Computed values

With DFT (r2SCAN), we obtain for CuSe3Br [Pmna] a bulk modulus B of 21 GPa.
Calculations on Cr2O3 [R-3c] with vdW-DF-cx yield a bulk modulus B of 217 GPa. Experimentally, Cr2O3 (R-3c) has a bulk modulus of 232.2 GPa (α-Al2O3 type (trigonal), single crystal, 293 K, isothermal, Hill average, ultrasonic pulse).
With LAK, we obtain for perovskite KMgF3 [Pm-3m] a bulk modulus B of 86 GPa. Experiment gives KMgF3 (Pm-3m) a bulk modulus of 75.6 GPa (298 K, ultrasonic pulse superposition).
Calculations on calcite-type MgCO3 with r2SCAN+D3 yield a bulk modulus B of 120 GPa. Experimentally, MgCO3 (R-3c) has a bulk modulus of 102.8 GPa (magnesite, 298 K).